First-principles data

crystal & symmetry & case & method & remark & result & measured \\
\hline
SrCaSnPbTe4 & P2/m, No. 10 & uniaxially strained by +3% along [010] & PBEsol & - & calculated VBM–CBM gap 1.07 eV & - \\
C14H4S12 & P-1, No. 2 & - & r²SCAN+D3(BJ) & doubtful & hole effective mass mh* harmonically averaged over directions 1.478 m_0 & - \\
cadmium zinc hafnium selenide CdZnHfSe4 & I-4, No. 82 & - & HSE06 & - & calculated VBM–CBM gap 2.70 eV & - \\
Ta-Al compound TaAl & Pm-3m, No. 221 & - & HISS & - & density of states within about 0.2 eV of the Fermi energy 0.750 states/eV per atom & - \\
CdSn3O4 & I4mm & - & HSE06+D3(BJ) & - & calculated Eg^dir 1.839 eV; hole effective mass mh* harmonically averaged over directions 0.632 m_0 & - \\
SnSSe & P2, No. 3 & - & r²SCAN+D3(BJ) & - & bulk modulus 24 GPa & - \\
strontium zirconium tin oxide Sr2ZrSnO6 & C2/m, No. 12 & - & rigid-ion Morse (force field) & without LO-TO splitting & highest-frequency Γ mode without LO–TO splitting 899 cm-1 & - \\
CuZn2P2O8 & P-1, No. 2 & (100) in-plane biaxial strain of -3.6% & HSE06 & - & maximum atom-resolved spin moment 0.760 Bohr magnetons; ΔE vs. the undeformed cell 15.83 meV/atom; average of the two in-plane principal stresses (tension taken as positive) -6.231 GPa & - \\
sodium beryllium antimonide NaBeSb & P4/nmm, No. 129 & - & SevenNet-0 (machine-learned potential) & - & volume 22.1 Å3/atom & NaBeSb (P63/mmc): volume = 23.10 Å³/atom (diffraction) \\
TlAs2 & P6/mmm & - & PBEsol+SOC & - & density of states within about 0.2 eV of the Fermi energy 0.458 states/eV per atom; mean Fermi speed 9.607 10⁵ m/s & - \\
C32H34N2O2S2 & P-1 & at 3 GPa & LDA & doubtful & me* 1.34 m_0 & - \\
tantalum molybdenum oxide Ta2MoO8 & Cmm2, No. 35 & (100) in-plane biaxial strain of +2.4% & SevenNet-l3i5 (machine-learned potential) & - & volume 14.8 Å3/atom & - \\